First-principles data

HfZrO4 (space group P-4m2), uniaxial strain ε = -1% along [100] / r²SCAN / theoretical direct band gap 4.842 eV
PbCdSSe (space group R3m), at the lattice parameters of PbZnSSe / mBJ / theoretical direct band gap 1.949 eV
GaAl2P3 (space group P3m1) / GW (G0W0@PBE) / theoretical direct band gap 2.763 eV
InAlSeTe (space group P3m1) / HSE06@PBE / theoretical direct band gap 1.026 eV
SnSSe, freestanding sheet, +1.2% in-plane biaxial strain / HSE06@PBE / theoretical direct band gap 2.158 eV
NaSbSeTe, freestanding sheet, uniaxially strained by +2.4% along a shortest lattice vector, transverse dimensions unchanged / GGA-PBEsol / theoretical direct band gap 0.473 eV
WS2, freestanding sheet / WC / theoretical direct band gap 1.945 eV
BaPbHf2O6 (space group P4/mmm), (001) in-plane biaxial strain of -2% / GGA-PBE / theoretical direct band gap 3.644 eV
BaAl2HfO6 (space group P4/mmm) / HSE06@PBE / theoretical direct band gap 4.371 eV
AgBiCl4, freestanding sheet, +2% uniaxial strain along the shortest lattice vector / GGA-PBE / theoretical direct band gap 1.647 eV
K3TaO8 (space group I-42m), ε_biax = +1.6% in the (001) plane, all other strains zero / PBE0@PBE / theoretical direct band gap 6.439 eV
tetragonal SiS2 (space group I-42d) / GW (G0W0@PBE) / theoretical direct band gap 4.074 eV
SnSi7C8 (space group P3m1), +1.2% biaxial strain in the (0001) plane / HSEsol / theoretical direct band gap 3.499 eV
spinel MgRh2O4 (space group Fd-3m), (111) in-plane biaxial strain of +1% / GGA-PBEsol / theoretical direct band gap 1.003 eV
SbAlSe2Te, freestanding sheet, at the lattice parameters of SbScSe2Te / GGA-PBE / theoretical direct band gap 0.766 eV
Sn2GeSi7 (space group Cm), (010) in-plane biaxial strain of -2% / GGA-PBE / theoretical direct band gap 0.423 eV
WSe3 (space group P4/mbm), (001) in-plane biaxial strain of +1.5% / DFT-LDA (remark: doubtful: the gap is so narrow that the bands may be crossed or inverted) / theoretical direct band gap 0.402 eV
Cu2WS2Se2 (space group P2), uniaxial ε_[010] = +4.5%, ε⊥ = 0 / B3LYP / theoretical direct band gap 2.751 eV
NaLiNb2O6 (space group R3), -0.8% uniaxial strain along [0001] / optB88-vdW / theoretical direct band gap 3.303 eV
ZnSiN2 (space group P3m1), +3.6% biaxial strain in the (0001) plane / PBE0@PBE / theoretical direct band gap 2.541 eV
SnBiSbTe4, freestanding sheet, +3% in-plane biaxial strain / PBE0@PBE / theoretical direct band gap 1.537 eV
AlGaSnO5 (space group P2/m) / PBE0@PBE / theoretical direct band gap 4.550 eV
chalcopyrite ZnGeAs2 (space group I-42d) / HSE / theoretical direct band gap 1.047 eV; vs experimental value: band gap = 1.15 eV
Sr2TiSnO6 (space group I4/m), under 4 GPa pressure / HSE / theoretical direct band gap 4.688 eV